First-principles data

Compound & Symmetry & System & measured & Theory & Largest spin moment on one atom [μB] & Energy relative to the unstrained cell [meV/atom] & Mean in-plane stress, positive in tension [GPa] \\
\hline
MnTiO3 & R3c & -0.75% biaxial strain in the (0001) plane & unstrained MnTiO3 (R3c): ordered moment 3.9 μB (for Mn, 2 K, neutron diffraction) & PBEsol & 4.031 & 1.286 & -2.313 \\